Computed values

When C16H6AuCuF10N2 (P1) is measured, the volume is 12.25 Å³/atom (173 K, diffraction). According to r²SCAN+rVV10, triclinic C$_{16}$H$_6$AuCuF$_{10}$N$_2$ in P1 has a V/N of 11 Å³ per atom.

According to r²SCAN, SrFe2Si2 in I4/mmm has a net spin moment of 0.0 μB per atom.

According to r²SCAN, monoclinic Mn$_2$Se$_3$ in C2/m has a minimum Mn–Se interatomic distance of 2.51 Å.

At the r²SCAN level, Pd3Au2In2 in R-3m shows a 4d orbital population per Pd atom (occupied states) of 9.4, an occupied Pd 4d band center relative to the Fermi level of -2.81 eV, a 5d orbital population per Au atom (occupied states) of 9.7, an occupied Au 5d band center relative to the Fermi level of -4.51 eV, a 5s orbital population per In atom (occupied states) of 1.2 and an occupied In 5s band center relative to the Fermi level of -6.11 eV.